Simulation summary

Ag2HgGeSSe3 (Cm) (+0.5% biaxial strain in the (001) plane) was studied in HSE12s, where its calculated direct band gap equals 0.852 eV. Within PET-OMAD-S (machine-learned potential), ZrTi2N3 (P-6m2, hexagonal) is found to have a B_0 of 243 GPa. Within SevenNet-0 (machine-learned potential), CsCdBi (P4/nmm, tetragonal) (under +1.8% shear between [100] and [001]) (remark: doubtful: it relaxed to a cell whose proportions differ from the given one's by over 8%) is found to have an elastic strain energy of 0.093 meV/atom and a shear component of the stress tensor of 0.074 GPa. Within HSE06, Rb2NaScCl6 (Fm-3m, cubic) (fixed Rb2NaAlCl6 cell) (remark: doubtful: two programs disagree under PBEsol) is found to have a 50th-percentile optical transition energy of 11.38 eV. Within PBEsol, YSc4InN6 (Pm) is found to have a speed of sound (longitudinal, polycrystalline) of 8.329 km s⁻¹, a polycrystalline transverse sound velocity of 4.995 km s⁻¹ and a θ_D from the mean sound velocity of 720.2 K. ScTi3N4 (Cmmm, orthorhombic) was studied in PET-OMat-S (machine-learned potential), where its B_0 equals 250 GPa. Within PBEsol, MgHgSi2As4 (I-4, tetragonal) is found to have a harmonic average of the effective mass of holes over crystal directions of 0.171 m₀, an isotropic shear modulus μ (Hill approximation) of 29.40 GPa, a Hill Young's modulus E_H of 76.67 GPa, an elastic constant C11 of 96.44 GPa and an elastic constant C12 of 50.88 GPa. Within PBEsol, BaLa2Ag3 (P4/mmm, tetragonal) is found to have an in-plane ρ_0 × λ (⊥ c) of 11.25 10⁻¹⁶ Ω m², a ρλ product along [001] of 17.66 10⁻¹⁶ Ω m², a Poisson's ratio (Hill) of 0.336, a speed of sound (longitudinal, polycrystalline) of 3.046 km s⁻¹, a polycrystalline transverse sound velocity of 1.516 km s⁻¹ and a θ_D from the mean sound velocity of 166.4 K. HfCo2Ga (Fm-3m) (-1% uniaxial strain along [111]) was studied in r2SCAN, where its density of electronic states g(E) within roughly 0.2 eV on either side of the Fermi level equals 0.326 states/eV per atom, its Fermi velocity averaged over the Fermi surface equals 4.456 10⁵ m/s, its spin polarization ratio near the Fermi energy equals 77.23 %, its maximum site-projected spin moment equals 0.753 μ_B, its elastic strain energy equals 1.120 meV/atom and its uniaxial normal stress (compression negative) equals -2.752 GPa. PbMg4SeTe4 (I4/mmm) (at 6 GPa) was studied in LDA, where its volume equals 23.8 Å³ per atom. Within LDA, GeS (P3m1, trigonal) (+2% (0001) biaxial strain) (remark: doubtful: it relaxed to a cell whose proportions differ from the given one's by over 8%) is found to have a volume of 21.1 Å³ per atom. Measurements on unstrained GeS (Pnma) find a volume of 20.54 Å³/atom (diffraction). Within MS-PBEl, Ca4Pt2FeNiN2 (I4/mmm) is found to have a magnetic moment per atom of 0.20 μ_B/atom. Cu2ZnIn2Se5 (Cm, monoclinic) was studied in HSE06, where its calculated direct band gap equals 0.770 eV. TaHfSi (Fmmm, orthorhombic) was studied in HISS, where its calculated band-gap energy equals 0.00 eV. Be2CdZnSe2S2 (C2, monoclinic) was studied in PET-MAD-S 1.6 (machine-learned potential), where its E_f equals -0.93 eV/atom. TiNiCo4 (F-43m) was studied in PBEsol, where its lowest zone-centre optic mode frequency (negative when imaginary) equals 59.46 1/cm. Within r2SCAN, NbO-type WN (-2% (001) biaxial strain) is found to have a theoretical density of 14.78 g/cm³, an average distance from each atom to its closest neighbor of 2.009 angstrom, a shortest W–neighbor distance in the first coordination shell of 2.009 angstrom, a longest center-to-vertex distance in the W coordination polyhedron of 2.065 angstrom and a lattice strain Δd/d_0 of the (001) planes of 0.703 %. In experiments on unstrained WN (phase not stated), the density is 15940 kg/m³. Within PBE0, SiH3Br (Cmc2_1, orthorhombic) (external pressure of 1 GPa) is found to have a calculated band-gap energy of 6.67 eV. LiBa2CuAs2 (P-6m2, hexagonal) was studied in PET-MAD-S 1.6+D3(BJ) (machine-learned potential), where its isotropic shear modulus μ (Hill approximation) equals 35.82 GPa, its Hill Young's modulus E_H equals 85.90 GPa, its elastic constant C11 equals 97.35 GPa, its elastic constant C12 equals 21.13 GPa, its elastic constant C13 equals 26.33 GPa and its elastic constant C33 equals 85.94 GPa. Within r²SCAN+D3(BJ), Nb3MoO6 (R3) is found to have a calculated band-gap energy of 0.00 eV. Within RPA@r²SCAN, η-Ti3N2 is found to have an E_f of -1.51 eV/atom. Within r²SCAN+rVV10, W (Im-3m) is found to have a volume of 15.7 Å³ per atom. As measured, it has a volume of 15.85 Å³/atom (298 K, diffraction). CaAuGe (P6_3/mmc, hexagonal) was studied in PBEsol, where its volume equals 21.1 Å³ per atom. In the lab, CaAuGe (Pnma) shows a volume of 20.76 Å³/atom (diffraction). Heusler HfPd2Sn (Fm-3m) (-1.6% biaxial strain in the (001) plane) was studied in HSE06, where its calculated band-gap energy equals 0.00 eV. Within HSE06, LuRu3B (Pm-3m, cubic) is found to have a calculated band-gap energy of 0.00 eV. Within PBEsol, LaLuY2O6 (Pm) (+1% uniaxial strain along [100], other dimensions held) is found to have a lowest zone-centre optic mode frequency (negative when imaginary) of 80.01 1/cm, an average high-frequency dielectric constant of 4.636 and a static refractive index n(0) averaged over directions of 2.153. K2CaI4 (C2/m, monoclinic) was studied in PBEsol, where its harmonic average of the effective mass of holes over crystal directions equals 0.908 m₀, its isotropic shear modulus μ (Hill approximation) equals 6.91 GPa, its Hill Young's modulus E_H equals 17.41 GPa, its highest Γ-point phonon frequency of the simulation cell equals 181.8 1/cm, its Poisson's ratio (Hill) equals 0.259 and its speed of sound (longitudinal, polycrystalline) equals 2.411 km s⁻¹. Within SevenNet-l3i5 (machine-learned potential), CrAu4 (C2/m, monoclinic) is found to have a volume of 17.5 Å³ per atom. CdIn2S4 (P-42m) was studied in PBEsol, where its E_f equals -0.60 eV/atom. Ni2Co3 (R-3m) was studied in r2SCAN (remark: without LO-TO splitting), where its highest-frequency Γ mode without LO–TO splitting equals 287 1/cm. Within PBEsol, BeZnHgTe3 (Cc) is found to have a volume of 27.6 Å³ per atom. Within PBEsol, Ti2TaAl3 (P-3m1, trigonal) is found to have a volume of 16.0 Å³ per atom.